When δ-AuSn in P63/mmc (at 4 GPa) is calculated with MACE-MPA-0 (machine-learned potential), the atomic volume is 23 Å³ per atom. In experiments on AuSn (P63/mmc) at ambient pressure, the volume is 22.35 Å³/atom (diffraction).

We ran PBEsol on YScN₂ in No. 123 and found that its atomic volume is 13 Å³ per atom.

When NaCl-type potassium bromide is calculated with PBE, the atomic volume is 38 Å³ per atom. When it is measured, the volume is 35.69 Å³/atom (diffraction).

We ran SevenNet-l3i5 (machine-learned potential) on PbSi₅C₅Sn in No. 6 and found that its atomic volume is 15 Å³ per atom.